[PET-MAD-S 1.6 (machine-learned potential)] Cd₄HgTe₅ (space group I-4, no. 82), (1 0 0) face, film thickness 20.5 Å: surface energy γ = 0.47 J/m^2
[optB86b-vdW] WMoS₂Te₂ (space group P-6m2, no. 187), neutral interstitial hydrogen, 24-site supercell (remark: doubtful): total spin moment per cell = 0.023 μB, maximum local spin moment = 0.006 μB
[DFT (PBE)] BaSeS (space group Cc, no. 9): lattice parameter a = 9.533 Å, b lattice parameter = 4.942 Å, lattice parameter c = 9.315 Å
[DFT-LDA] SnBiSbTe₄ (space group R3m, no. 160), free-standing 2D crystal, 1L nanosheet: electron affinity χ = 4.47 eV
[DFT (PBE)] Sr₄As₂O, film with its surfaces parallel to the (100) planes, ~7 Å thick, indexed on the ordered crystal's axes, outermost Sr replaced by Ca: electron work function = 3.12 eV
[PBE+D3(BJ)] HfZr₃SSe₇ (space group P3m1, no. 156), neutral hafnium-on-zirconium antisite (site 1 of 3), 36-atom host supercell, chemical potentials taken from the elemental phases: defect formation enthalpy ΔH_f = 0.02 eV
[DFT (PBEsol)] Ge3SSeTe (space group P3m1): calculated largest energy gap near the Fermi level = 0.336 eV, calculated ε(lowest unoccupied) − ε(highest occupied) = 0.336 eV
[DFT (PBE)] TiTa₂MoSi₈ (space group Pmm2, no. 25): average volume per atom = 14.7 Å³ per atom
[HSE06 hybrid DFT] WMoSe₄ (space group P-6m2, no. 187), neutral selenium-on-tungsten antisite, 24-site supercell: calculated largest energy gap near the Fermi level = 0.411 eV, calculated ε(lowest unoccupied) − ε(highest occupied) = 0.000 eV; vs measured: Mo0.5W0.5Se2 (monolayer, P63/mmc): optical gap 1.65 eV (monolayer, 12 K, photoluminescence)
[DFT (PBEsol)] β-BaZn2As2 (space group I4/mmm), (101) surface, 3.9 Å film: calculated minimum vertical band gap = 0.598 eV
[DFT-LDA] ScAlTaNbO₈ (space group Cm, no. 8): average volume per atom = 12.4 Å³ per atom
[DFT-LDA] BP (space group P6₃/mmc, no. 194), free-standing 2D crystal, number of layers: 2: VBM depth below vacuum = 5.57 eV